trirutile NiTa2O6 by LAK => a-axis length 4.755 Å, length of lattice vector c 9.187 Å [experiment: a = 4.722, c = 9.15 Å (tri-rutile, powder, diffraction)]